First-principles data

When Au_{Ag} (site 2 of 2) in silver(II,III) oxide (No. 14) (16.7% Au) is calculated with RPBE, the N(E) within ~0.4 eV of E_F is 0.412 states/eV per atom.
When neutral Va_{Ni} in CoNi₂Al₃ (No. 65) (24-atom cell) is calculated with DFT-PBE, the N(E) within ~0.4 eV of E_F is 0.514 states/eV per atom, the spin polarisation near the Fermi level is -0.56 % and the maximum spin magnetic moment on a single atom is 0.288 μ_B.
When a neutral Ta vacancy (site 2 of 2) in Hf2Ta3C5 (C2/m) (30-atom cell) is calculated with DFT-PBEsol, the N(E) within ~0.4 eV of E_F is 0.220 states/eV per atom.
We ran r2SCAN+rVV10 on the (001) surface of CrMnAlSb (P21) (5.0 Å film) (remark: doubtful: it includes the strain energy of another functional's geometry) and found that its surface formation energy is 0.72 J/m².
We ran r2SCAN+D4 on a 2D slab of Ga₂SeS (No. 156) (2 layers) and found that its IP is 5.86 eV.
When 3C-SiC (F-43m) is calculated with DFT-PBE, the atomic volume is 10.6 Å³ per atom. Experiment gives it a volume of 10.35 Å³/atom (diffraction).
When the (0001) face of α-scandium (10.2 Å film) is calculated with DFT-PBEsol, the average nearest-neighbor distance ⟨d_NN⟩ is 3.110 Å, the film thickness (nucleus to nucleus) is 7.504 Å and the smallest interatomic separation is 3.110 Å.
When the (11-20) face of MgCd₂SeTe₂ (No. 156) (6.7 Å film) is calculated with PBEsol+D3, the conduction band minimum below the vacuum level is 3.69 eV.